Calculated properties

| formula | symmetry | system | theory | remark | result | measured |
|---|---|---|---|---|---|---|
| zinc-blende InSb | F-43m | - | optB86b-vdW | - | lattice parameter a 6.570 Å | a = 6.479 Å (298 K) |
| FeB-type YNi | - | at the r²SCAN equilibrium geometry | RPA | - | cohesive energy 4.70 eV per atom | - |
| rock-salt NaCl | Fm-3m | - | AM05 | - | compressional wave velocity vp 4.40 km s⁻¹; transverse sound velocity vt 2.57 km s⁻¹; Debye temperature TD 297 K | longitudinal speed of sound = 4.5 km/s (halite, isotropic polycrystalline average), transverse speed of sound = 2.611 km/s (rock salt, 298 K, Hill average of measured single-crystal constants, ultrasonic pulse), Debye temperature = 281 K (representative value) |
| chalcopyrite CdSiP2 | - | - | B3LYP | the highest polar mode's | zone-centre transverse optical phonon frequency 462 1/cm | - |
| K2Mo2O7 | P-1 | - | r2SCAN+D3 | - | calculated lowest direct bandgap 3.77 eV | - |
| YbB6 | Pm-3m | - | vdW-DF2 | - | formation energy from the elements -0.43 eV per atom | - |
| trirutile NiTa2O6 | - | - | PBE0 | - | calculated E_gap 5.22 eV | - |
| Cs2SnP2Se6 | P2_1/c | - | HSE06 | - | formation energy from the elements -0.69 eV per atom | - |
| KV4O10 | Cmcm | - | r2SCAN | - | average volume per atom 13.2 Å^3/atom | volume = 13.26 Å³/atom (diffraction) |
| NaSb | P21/c | - | r2SCAN+D4 | - | formation energy from the elements -0.43 eV per atom | formation enthalpy = -66.2 kJ/mol, or -0.343 eV/atom |
| CsCeCdSe3 | Cmcm | - | HSEsol | - | lattice parameter a 4.374 Å; b-axis lattice constant 15.797 Å; unit-cell edge length c 11.373 Å | a = 4.388, b = 15.758, c = 11.424 Å (153 K, diffraction, on the paper's own axes) |
| YAu2 | I4/mmm | - | HSEsol | - | lattice parameter a 3.683 Å; unit-cell edge length c 8.936 Å | a = 3.691, c = 8.959 Å (MoSi2 type) |
| Li3NiCoMnO6 | C2 | - | RPBE | in its own antiferromagnetic order | net spin moment 0.00 μB/atom | - |
| tetragonal PdS | - | - | PBEsol | - | average volume per atom 16.9 Å^3/atom | volume = 17.07 Å³/atom (diffraction) |
| C14 ScMn2 | P6_3/mmc | - | vdW-DF2 | - | lattice parameter a 4.946 Å; unit-cell edge length c 8.321 Å | a = 5.032, c = 8.253 Å (powder) |
| OsTe2 | Pa-3 | - | PBEsol | - | lattice parameter a 6.393 Å | a = 6.382 Å (pyrite type) |
| Zn2MoO4(SeO3) | P2_1 | - | BLYP | it relaxed far from the starting structure | average volume per atom 18.2 Å^3/atom | volume = 13.87 Å³/atom (293 K, diffraction) |
| OsSe2 | Pa-3 | - | PBE0 | - | calculated lowest direct bandgap 1.60 eV | - |
| TiS3 | P21/m | on the r2SCAN+rVV10 structure | HLE17 | - | calculated lowest direct bandgap 0.66 eV | band gap = 0.9 eV (77 K, photocurrent spectroscopy) |
| YVO4 | I41/amd | - | PBEsol | - | NAC-corrected ω_max at Γ 952 1/cm | - |
| BiMn2O5 | Pbam | - | PBE+U | - | bulk modulus B 123 GPa | bulk modulus = 138 GPa (synchrotron powder XRD in diamond anvil cell) |
| A15 Ti3Ir | - | - | RPBE | - | Ti spin moment 0.00 μB | - |
| strontium hexaferrite (SrFe12O19) | - | - | HSE06+D3 | D3 may have made this false | calculated E_gap 2.64 eV | smallest direct gap = 1.7 eV |
| beta-Ga2Se3 | - | - | PBE | - | average volume per atom 26.2 Å^3/atom | volume = 24.56 Å³/atom (diffraction) |